{"formula": "IrN2", "sg": "P21/c", "case": "+1.5% uniaxial strain along [100], other dimensions held", "xc": "B3LYP+SOC", "remark": "without LO-TO splitting", "highest zone-center phonon frequency [cm⁻¹]": 882}
{"formula": "LaYAl2", "sg": "Amm2", "case": "fixed LaYGa2 cell", "xc": "hybrid DFT (HSE06)", "density of states within about 0.2 eV of the Fermi level [states/eV per atom]": 0.590, "mean Fermi velocity [10⁵ m/s]": 2.770}
{"formula": "W2IrCu", "sg": "I4/mmm", "xc": "DFT-PBEsol", "remark": "without LO-TO splitting", "highest zone-center phonon frequency [cm⁻¹]": 218}
{"formula": "Mg2Hg5Te7", "sg": "R3m", "xc": "PET-OMat-S (machine-learned potential)", "lowest optical phonon at the zone centre (negative if imaginary) [cm⁻¹]": 14.40}
{"formula": "tetragonal barium molybdate", "case": "-1.5% equibiaxial strain in (001)", "observed": "unstrained BaMoO4 (I41/a): highest zone-centre phonon = 892 cm⁻¹ (spontaneous Raman)", "xc": "DFT (r2SCAN)", "remark": "without LO-TO splitting", "highest zone-center phonon frequency [cm⁻¹]": 913}
{"formula": "RbK3Zn2Se4", "sg": "Cm", "xc": "r²SCAN+rVV10+SOC", "formation energy [eV per atom]": -1.2}
{"formula": "Ag5Sn", "sg": "R32", "case": "+1.2% biaxial strain in the (10-10) plane", "xc": "DFT (r2SCAN)", "lowest optical phonon at the zone centre (negative if imaginary) [cm⁻¹]": 56.97}
{"formula": "SrCa2F6", "sg": "P-31m", "case": "-0.8% equibiaxial strain in (0001)", "xc": "DFT (r2SCAN)", "energy relative to the unstrained cell [meV/atom]": 0.450, "mean in-plane stress, positive in tension [GPa]": -0.531}
{"formula": "CsK2Rb2F5", "sg": "C2/m", "case": "-1% strain applied along the [001] axis", "xc": "DFT (r2SCAN)", "energy relative to the unstrained cell [meV/atom]": 0.178, "uniaxial stress, positive in tension [GPa]": -0.258}
{"formula": "In2AlGaN3Sb", "sg": "Cm", "xc": "DFT-PBEsol", "bulk modulus [GPa]": 45}
{"formula": "Ag2PbBr4", "sg": "C2/m", "case": "+1.5% equibiaxial strain in (010), other strain components zero", "xc": "RS-DDH", "theoretical smallest direct gap [eV]": 4.331}
{"formula": "MgHfIrGa", "sg": "F-43m", "xc": "hybrid DFT (HSE06)", "lowest optical phonon at the zone centre (negative if imaginary) [cm⁻¹]": 139.6}
{"formula": "alpha-tin", "sg": "Fd-3m", "observed": "volume = 34.19 Å³/atom (diffraction)", "xc": "DFT (r2SCAN)", "volume [Å³ per atom]": 35}
{"formula": "AuB", "sg": "I4/mmm", "case": "fixed PtB cell", "xc": "hybrid DFT (HSE06)", "lowest optical phonon at the zone centre (negative if imaginary) [cm⁻¹]": 42.24}
{"formula": "CaHN", "sg": "Pnma", "xc": "revM06", "theoretical smallest direct gap [eV]": 5.226}
{"formula": "ZrCoZn", "sg": "Cmcm", "case": "-0.8% strain applied along the [001] axis", "xc": "DFT-PBEsol", "lowest optical phonon at the zone centre (negative if imaginary) [cm⁻¹]": 130.8}
{"formula": "Ba3In2As4", "sg": "C2/m", "xc": "DFT (r2SCAN)", "lowest optical phonon at the zone centre (negative if imaginary) [cm⁻¹]": 46.61, "mean lattice thermal conductivity at 300 K [W/(m K)]": 1.378, "mean lattice thermal conductivity at 300 K with a single isotope of each element [W/(m K)]": 1.380}
{"formula": "Na2AcLaSe4", "sg": "P2/m", "xc": "DFT-PBEsol", "theoretical band gap [eV]": 2.1}
{"formula": "silica", "sg": "P21/c", "case": "-2.4% equibiaxial strain in (001), other strain components zero", "observed": "unstrained SiO2 (phase not stated): static permittivity = 3.9", "xc": "DFT (r2SCAN)", "static dielectric constant": 4}
{"formula": "Mg5S3SeTe", "sg": "Imm2", "case": "at 0.5 GPa", "xc": "DFT (LDA)", "volume [Å³ per atom]": 25}
{"formula": "TiMoGeC3", "sg": "P3m1", "case": "+1.6% equibiaxial strain in (0001)", "xc": "DFT (r2SCAN)", "remark": "without LO-TO splitting", "highest zone-center phonon frequency [cm⁻¹]": 726}
{"formula": "Nb6C2N", "sg": "P312", "xc": "DFT-PBEsol", "bulk modulus [GPa]": 264}
{"formula": "KNa2Au3SbP", "sg": "R3m", "xc": "DFT (r2SCAN)", "volume [Å³ per atom]": 25}
{"formula": "RbK2P", "sg": "Fm-3m", "xc": "MACE-MPA-0 (machine-learned potential)", "shear modulus (Hill average) [GPa]": 10.04, "Young's modulus (Hill average) [GPa]": 26.56, "elastic constant C11 [GPa]": 32.59, "elastic constant C12 [GPa]": 21.09, "elastic constant C44 [GPa]": 14.59, "Poisson's ratio (Hill average)": 0.322}
{"formula": "BaPb3Se4", "sg": "Cmmm", "xc": "DD-RSH-CAM+SOC", "theoretical band gap [eV]": 0.6}
{"formula": "CSi2Ge3", "sg": "Imm2", "xc": "DFT (r2SCAN)", "formation energy [eV per atom]": 0.3}
{"formula": "calcium hexafluorosilicate", "sg": "Fm-3m", "xc": "DFT (LDA)", "volume [Å³ per atom]": 15}
{"formula": "GaAl2B2N5", "sg": "R3m", "case": "-0.75% equibiaxial strain in (0001)", "xc": "DFT-PBEsol", "volume [Å³ per atom]": 9}
{"formula": "Zr2Ti2PdPt3Si4", "sg": "Fmm2", "xc": "hybrid DFT (HSE06)", "mean distance from Pd to its 8 nearest neighbours [Å]": 2.581}
{"formula": "CuAsSe", "sg": "Pnma", "case": "fixed CuAsTe cell", "xc": "DFT (r2SCAN)", "density of states within about 0.4 eV of the Fermi level [states/eV per atom]": 0.158}
{"formula": "SrCaAuSb", "sg": "F-43m", "xc": "hybrid DFT (HSE06)", "volume [Å³ per atom]": 29}
{"formula": "CuHf3N4", "sg": "Pm-3m", "xc": "DFT-PBEsol", "lowest optical phonon at the zone centre (negative if imaginary) [cm⁻¹]": 87.36, "electron-phonon coupling constant λ": 0.396, "electrons' mean free path at 300 K [nm]": 7.304}